{"compound": "ordered MgSe0.6S0.4", "space_group": "Cmc21, #36", "method": "r2SCAN+rVV10", "atomic volume [Å³ per atom]": 25}
{"compound": "GaMoO3", "space_group": "R-3", "method": "the RPA on the spins' coupling (on r2SCAN+U's orbitals)", "RPA ferromagnetic stabilization energy [meV per magnetic atom]": -503}
{"compound": "ordered Zr0.5Ti1.5Mn3Co", "space_group": "P3m1, #156", "system": "(10-13)-oriented surface", "method": "r²SCAN", "surface energy per unit area [J m-2]": 2.1}
{"compound": "YThFe2B2", "space_group": "P4mm", "method": "r²SCAN", "density [g/cm3]": 7.56, "E_coh [eV/atom]": 5.56, "N(EF) [per eV per atom]": 0.464}
{"compound": "Fe3VScLu", "space_group": "Cmc21, #36", "method": "r²SCAN", "net spin moment [Bohr magnetons per atom]": 0.5}
{"compound": "PdIr2Ge", "space_group": "Cm, #8", "method": "r²SCAN", "net spin moment [Bohr magnetons per atom]": 0.0}
{"compound": "MoAu4Te4", "space_group": "P-1, #2", "method": "r2SCAN+rVV10", "formation energy per atom [eV/atom]": -0.1}
{"compound": "Sr2NiGa5Si", "space_group": "Pmmm", "method": "r²SCAN", "formation energy per atom [eV/atom]": -0.5}
{"compound": "ZnYAsO", "space_group": "R-3m, #166", "observed": "ZnYAsO (P4/nmm): band gap = 1.9 eV (optical)", "method": "r2SCAN+rVV10", "calculated energy band gap [eV]": 1.1}
{"compound": "CoS", "space_group": "F-43m, #216", "system": "without spin polarization", "observed": "CoS (P63/mmc): formation enthalpy = -20.2 kcal/mol (298 K)", "method": "r²SCAN", "formation energy per atom [eV/atom]": -0.3}
{"compound": "BiAuRb2", "space_group": "Cmcm, #63", "system": "(110)-oriented surface", "method": "r2SCAN+rVV10", "surface energy per unit area [J m-2]": 0.4}
{"compound": "NiTi", "space_group": "P31m, #157", "method": "PBEsol", "remark": "the magnetic order is undecided", "net spin moment [Bohr magnetons per atom]": 0.0}
{"compound": "Ti2PtTe4", "space_group": "P21/m, #11", "method": "r2SCAN+rVV10", "atomic volume [Å³ per atom]": 26}
{"compound": "TaTiAlN4", "space_group": "I212121, #24", "method": "r²SCAN", "density [g/cm3]": 6.77, "energy relative to the most stable decomposition products [meV/atom]": 80, "E_coh [eV/atom]": 6.50}
{"compound": "Ni2CuSi2", "space_group": "C2/c", "method": "r²SCAN", "formation energy per atom [eV/atom]": -0.4}
{"compound": "PtPdCo6", "space_group": "Fm-3m, #225", "method": "r²SCAN", "maximum local magnetic moment [μ_B]": 2.12, "saturation magnetization [T]": 1.52, "magnitude of the spin polarization at the Fermi level [%]": 63, "energy change from FM to the most stable non-FM ordering [meV per magnetic atom]": 168}
{"compound": "Ba2GeO3", "space_group": "P21/c, #14", "method": "r²SCAN", "calculated energy band gap [eV]": 2.9}
{"compound": "SeO2", "space_group": "Cmce, #64", "observed": "SeO2 (P42/mbc): formation enthalpy = -53.8 kcal/mol, or -0.778 eV/atom (298 K)", "method": "r2SCAN+rVV10", "formation energy per atom [eV/atom]": -0.7}
{"compound": "TiSc2SrS6", "space_group": "C2/c, #15", "method": "r²SCAN", "calculated energy band gap [eV]": 1.2}
{"compound": "SbB2O3F3", "space_group": "P-1, #2", "method": "r2SCAN+rVV10", "incompressibility [GPa]": 29}
{"compound": "Mg4ScPS4", "space_group": "Cm", "method": "r²SCAN", "calculated minimum direct band gap [eV]": 2.15}
{"compound": "Be2BO6N", "space_group": "P1, #1", "method": "r2SCAN+rVV10", "incompressibility [GPa]": 58}
{"compound": "Al5Mo3Ti2", "space_group": "I-4, #82", "method": "r²SCAN", "net spin moment [Bohr magnetons per atom]": 0.0}
{"compound": "Al2ZnS4", "space_group": "P1, #1", "observed": "Al2ZnS4 (layered hexagonal): band gap = 4.36 eV", "method": "DD-r2SCANH with spin-orbit coupling", "calculated energy band gap [eV]": 5.0}
{"compound": "InNi3Co2", "space_group": "P3m1, #156", "method": "r²SCAN", "atomic volume [Å³ per atom]": 13}
{"compound": "Bi2Au3CsFr2", "space_group": "R-3m, #166", "method": "r²SCAN", "net spin moment [Bohr magnetons per atom]": 0.0}
{"compound": "OsCr2O6", "space_group": "P42/mnm, #136", "method": "r2SCAN+U", "density [g/cm3]": 7.09, "energy relative to the most stable decomposition products [meV/atom]": -21}
{"compound": "orthorhombic Bi2Se3", "space_group": "Pnma", "system": "start: r²SCAN, carriers: electrons", "method": "G0W0 from r2SCAN, with spin-orbit coupling where it matters, averaged at 300 K, over all directions", "average electron effective mass (G0W0) [m_e]": 0.46}
{"compound": "AlCoIr2", "space_group": "P4/mmm, #123", "method": "r²SCAN", "formation energy per atom [eV/atom]": -0.4}
{"compound": "KSbO3-type Mn3Bi3O11", "method": "r2SCAN+U", "formation energy per atom [eV/atom]": -1.6}
{"compound": "MnGeO4", "space_group": "I41md, #109", "method": "r2SCAN+U", "formation energy per atom [eV/atom]": -1.9}
{"compound": "Mg2SrO3", "space_group": "P42/mnm, #136", "method": "r²SCAN", "density [g/cm3]": 3.39, "energy relative to the most stable decomposition products [meV/atom]": 172, "E_coh [eV/atom]": 5.09}